Computed values

LDA predicts that W3Rh [Immm, #71] has a computed electronic band gap of 0.00 eV.

In experiments on Sr2CuO3 (Immm), the band gap is 1.5 eV (single-chain cuprate). HSE06 predicts that distrontium cuprate [Immm, #71] has a computed electronic band gap of 0.00 eV.

HSE06 gives Sc3S2 [R-3m] (+2.25% shear strain between [11-20] and [0001]) a computed electronic band gap of 0.00 eV.

LDA (VWN) gives InAuSn [F-43m, #216] a computed electronic band gap of 0.00 eV.

LDA predicts that In2Al4P3As3 [P3m1, #156] (-1% (0001) biaxial strain) has a computed electronic band gap of 0.56 eV.

r²SCAN gives Cu2Sn [P-3m1, #164] a computed electronic band gap of 0.00 eV.

HSE06 predicts that HfAuAl [F-43m, #216] has a computed electronic band gap of 0.99 eV.

Experiment gives unstrained La4Ti3O12 (R-3) a band gap of 3.95 eV (powder, diffuse reflectance onset). DD-RSH-CAM predicts that La4Ti3O12 [R-3, #148] ((0001)-plane biaxial strain: +2.25%, cell clamped out of plane) has a computed electronic band gap of 5.49 eV.

As measured, Ti2InN (Cr2AlC type, P63/mmc) has a band gap of 0 eV (a metal, no gap). rVV10 predicts that Ti2InN [R-3m, #166] has a computed electronic band gap of 0.00 eV.

As measured, BaSrTa2N2O4 (alloy, Pm-3m) has a band gap of 1.95 eV (diffuse reflectance). r²SCAN gives BaSrTa2N2O4 [I4mm] a computed electronic band gap of 1.77 eV.

HSE06 gives CoPt4Ni [P4/mmm, #123] (uniaxial ε_[100] = +2.25%, ε⊥ = 0) a computed electronic band gap of 0.00 eV.

r²SCAN+D3(BJ) predicts that IrOI2 [Immm, #71] has a computed electronic band gap of 0.00 eV.

r²SCAN+rVV10 predicts that Sc2TiN2 [Immm] (on the lattice of Sc2ZrN2) has a computed electronic band gap of 0.00 eV.

HSE12s predicts that Ca4Sc6O13 [I-43m] has a computed electronic band gap of 5.38 eV.

PBEsol predicts that In3GaP2As2 [P3m1] has a computed electronic band gap of 0.00 eV.

r²SCAN+D3(BJ)-ATM predicts that Zr2TaNbO8F2 [P2, #3] has a computed electronic band gap of 3.68 eV.

rVV10 predicts that CH2N4 [P1, #1] has a computed electronic band gap of 4.87 eV.

HSE06 predicts that Zr2VN3 [C2/m, #12] has a computed electronic band gap of 0.00 eV.

HSE06 gives ScSnSbTe4 [R3m, #160] (uniaxially strained by +2% along [0001]) a computed electronic band gap of 0.70 eV.

evGW0@r²SCAN predicts that In3GaAlN5 [R3m, #160] (+1.5% (10-10) biaxial strain) has a computed electronic band gap of 0.77 eV.

TASK gives Ga4AlP5 [I-4m2, #119] a computed electronic band gap of 2.35 eV.

HSE06 gives AsOF [R-3m] (remark: doubtful: two programs disagree under PBEsol) a computed electronic band gap of 4.60 eV.

HSE06 gives CsLiH4N2 [Pm] a computed electronic band gap of 3.67 eV.

r²SCAN gives Be4Te3Se [Amm2] a computed electronic band gap of 2.21 eV.